Computed values

evGW0@PBEsol run on Al3N2P (Cmc21), on the lattice of Ga3N2P finished: calculated E_g = 3.92 eV
PBEsol run on chalcopyrite AgInTe₂ (remark: doubtful: the gap is so narrow that the bands may be crossed or inverted) finished: calculated E_g = 0.08 eV; vs experimental value: band gap = 0.96 eV (chalcopyrite)
BEEF-vdW run on EuCuAs (P4/nmm) finished: calculated E_g = 0.00 eV; vs experimental value: EuCuAs (hexagonal BeZrSi-type, P63/mmc): band gap = 0 eV (metallic, no gap)
LDA run on Ni₆SiSb (P4/mmm) finished: calculated E_g = 0.00 eV
PBEsol run on BaO (Pm-3m), on the lattice of SrO finished: calculated E_g = 1.26 eV; vs experimental value: unstrained BaO (Fm-3m): band gap = 3.95 eV
PBEsol+DMFT run on FeWP₂ (P6̄m2) finished: calculated E_g = 0.00 eV
LDA run on TiZrO₄ (C2/m), +3% uniaxial strain along [001] finished: calculated E_g = 3.07 eV; vs experimental value: unstrained TiZrO4 (alloy, Pbcn): band gap = 3.65 eV (diffuse reflectance at room temperature)
HSE06 run on RhAu₅ (C2/m) finished: calculated E_g = 0.00 eV